DFT results

Crystal & Symmetry & Case & Method & Remark & Result & measured \\
\hline
GeSi3 & R3m & Ga substituting for Ge, 1 in 7 & SCAN & doubtful: it includes the strain energy of another functional's geometry & ΔE_sub 0.80 eV & - \\
FeNiB (110) & Fmmm & 7.1 Å thick film & DFT-PBEsol & - & mean nearest-neighbour (NN) spacing 2.035 Å; geometric slab thickness excluding atomic radii 6.415 Å; min. internuclear distance 1.936 Å & - \\
NiCu2 & Fm-3m & - & r²SCAN+rVV10 & - & volume 13.0 Å3/atom & - \\
vacancy-ordered double perovskite Rb2TeCl6 & Fm-3m & - & DFT-r2SCAN & - & length of lattice vector a 10.28 Å; ρ_calc 3.124 g/cc; mean nearest-neighbour (NN) spacing 2.788 Å; min. internuclear distance 2.546 Å & a = 10.25 Å (K2PtCl6 type (J1_1)), density = 3.146 g/cm³ \\
MgInPO5 & P21/c & - & DFT-PBEsol & - & volume 12.8 Å3/atom & - \\
hexagonal Rb3Sb & P63/mmc & (0001) surface, 16.7 Å film & PW91 & - & valence band maximum below the vacuum level 1.19 eV & Rb3Sb (P63/mmc): ionisation energy = 2.2 eV (film, effective photoemission threshold of photocathode) \\
HfTiW4 & F-43m & - & RPBE & - & electronic DOS in a window of about ±0.4 eV centered on the Fermi energy 0.478 states/eV per atom & - \\
RuRhAl2 & P4/mmm & (110) surface, 4.2 Å film & SevenNet-0 (machine-learned potential) & - & surface energy per unit area 2.02 J m⁻² & - \\
β-GaS & P63/mmc & free-standing 2D crystal, 4L & r²SCAN+D3(BJ) & - & theoretical band gap E_g 2.03 eV & GaS (hexagonal layered, P63/mmc): optical gap = 3.02 eV (few layers, film, 2 layers, UV-visible absorption spectroscopy) \\
VIr3 (100) & I4/mmm & 5.7 Å thick film & DFT-PBEsol & - & surface energy per unit area 3.51 J m⁻² & - \\
ZrSiO4 (100) & I-4m2 & 7.4 Å thick film & RPBE & doubtful: it includes the strain energy of another functional's geometry & surface energy per unit area 0.40 J m⁻² & - \\
ScZr4AlN2 & P-6m2 & - & SevenNet-l3i5 (machine-learned potential) & - & c44 49.47 GPa; frequency of the highest optical mode at Γ in the computed cell 440.6 cm⁻¹ & - \\
Ca2SeS & P4/mmm & - & PET-MAD-S 1.6+D3(BJ) (machine-learned potential) & - & bulk elastic modulus 56 GPa & - \\
CaFe2P2 & I4/mmm & - & MACE-MPA-0 (machine-learned potential) & - & volume 14.8 Å3/atom & volume = 14.84 Å³/atom (diffraction) \\
HfZrSn2Se8 & C2 & - & DFT-PBEsol & - & mean bond length at the Zr site for 4-fold coordination 2.534 Å; mean bond length at the Hf site for 4-fold coordination 2.517 Å & - \\
wurtzite InN & P63mc & C substituting for N, 25% C & HSEsol & doubtful & total spin magnetic moment of the cell 0.003 μ_B; largest atomic spin magnetic moment 0.000 μ_B & - \\
AgBiS2 (11-20) & R-3m & 6.1 Å thick film & DFT-PBE & - & surface energy per unit area 0.55 J m⁻² & - \\
SnGe6Si & P3m1 & Ga substituting for Sn, 1 in 4 & DFT-PBEsol & - & ΔE_sub -0.36 eV & - \\
Pb2CGe (10-10) & P63mc & 3.6 Å thick film & DFT-PBEsol & doubtful: it includes the strain energy of another functional's geometry & surface energy per unit area 0.46 J m⁻² & - \\
Li5In4 & P-3m1 & (11-20) surface, 4.7 Å film & PET-OMAD-S (machine-learned potential) & - & surface energy per unit area 0.56 J m⁻² & - \\
Ti2CN & P4/mmm & Sn(Ti) (next to 2 C and 4 N), site fraction 1/16 & DFT-PBE & - & electronic DOS in a window of about ±0.4 eV centered on the Fermi energy 0.298 states/eV per atom & - \\
Hf4PdCd (100) & C2/m & 11.8 Å thick film & DFT-r2SCAN & - & electronic DOS in a window of about ±0.2 eV centered on the Fermi energy 1.286 states/eV per atom & - \\
CaB6 & Pm-3m & - & DFT-r2SCAN & - & length of lattice vector a 4.140 Å; ρ_calc 2.456 g/cc; mean nearest-neighbour (NN) spacing 1.868 Å; min. internuclear distance 1.672 Å & a = 4.151 Å, density = 2.49 g/cm³ (cubic) \\
Mn2CdSi (110) & P4/mmm & 7.7 Å thick film & DFT (LDA) & doubtful: it includes the strain energy of another functional's geometry & surface energy per unit area 1.73 J m⁻² & - \\